Compound, Symmetry, Case, Method, Energy of formation [eV/atom], measured
rhombohedral NiMnCr2O6, R3, -, PBE, -1.64, -
rhombohedral AgVCl6, R-3, -, r2SCAN, -1.05, -
monoclinic germanium ditelluride (GeTe2), Pc, -, r2SCAN+D4, 0.05, -
orthorhombic Cs2AgCl4, Cmmm, -, HSE06, -1.41, -
orthorhombic CsPd2AuSe4, Cmmm, -, HSEsol, -0.60, -
tetragonal LiMgAlH6, P4_2nm, -, r2SCAN, -0.24, LiMgAlH6 (P321): formation enthalpy -186.4 kJ/mol
Co2CrSi, I4/mmm, -, PBE, -0.31, -
tetragonal NaMnP, P4/nmm, -, HSE06, -0.68, -
orthorhombic KTiI3, Cmcm, -, PBE, -0.96, -
trigonal SrZn2N2, P-3m1, -, r2SCAN+rVV10, -0.49, -
rhombohedral Na3AgTe2, R-3c, -, r2SCAN, -0.84, -
ZrCoAs, F-43m, -, PBE, -0.87, -
trigonal ferric arsenate (FeAsO4), P3_121, -, PBE, -1.21, "FeAsO4 (P21/c): formation enthalpy -899 kJ/mol (298.15 K, calorimetry)"
Sc6Be16Ge7, P-6, -, r2SCAN, -0.36, -
tetragonal BaFe2Se4, I4/m, -, r2SCAN, -1.02, -
tetragonal Cu2TiAl, I4/mmm, -, r2SCAN, -0.26, -
Tl-1223 (TlBa2Ca2Cu3O9), -, -, r2SCAN, -1.87, -
HfTiCr2Ge2, P-62m, -, r2SCAN, -0.46, -
tetragonal Na3Li2PdBi2, P-4m2, -, r2SCAN, -0.43, -
orthorhombic Ti2Pt2BeSi, Pmc2_1, no spin, r2SCAN+rVV10, -0.93, -
orthorhombic CaGeP2, Pna2_1, -, r2SCAN+rVV10, -0.65, -
monoclinic palladium diselenide (PdSe2), P2/m, no spin, r2SCAN+rVV10, -0.23, -
monoclinic Lu4Cu3AuO12, Pm, -, r2SCAN, -2.20, -
Cs2MnO2, I4/mmm, -, HSE06, -1.28, -
RhNbO4, Cmm2, -, r2SCAN, -2.06, -
cubic MgHgMoO4, F-43m, -, r2SCAN, -2.06, -
orthorhombic Sr3SiH2, Pnma, -, r2SCAN, -0.52, -
ilmenite-type zinc metasilicate, R-3, -, PBE, -2.11, ZnSiO3 (phase not stated): formation enthalpy -1262 kJ/mol
K3Sn5Cl3F10, Cmcm, -, r2SCAN+rVV10, -2.42, -
MgNiBr6, Pnn2, -, r2SCAN+rVV10, -0.77, -
Zn2FeRuO6, R3, -, r2SCAN+U, -1.49, -
tetragonal LaGdO2Cl2, P4mm, -, r2SCAN, -3.43, -